DFT results

Within CHGNet 0.3.0 (machine-learned potential), thortveitite-type Cu₂As₂O₇ is found to have a mean atomic volume of 13.3 A^3/atom. In experiments on Cu2As2O7 (C2/c), the volume is 12.40 Å³/atom (293 K, diffraction).
Ca₂ZrSnO₆ (#225) was studied in rSCAN, where its mean atomic volume equals 13.4 A^3/atom.
SrTl (#221) (under biaxial strain of +2.4% in the (001) plane) was studied in MACE-MPA-0 (machine-learned potential), where its mean atomic volume equals 36.1 A^3/atom. When unstrained SrTl (Pm-3m) is measured, the volume is 32.92 Å³/atom (diffraction).
Within optB88-vdW, HfMoN₂ (#187) is found to have a mean atomic volume of 10.9 A^3/atom.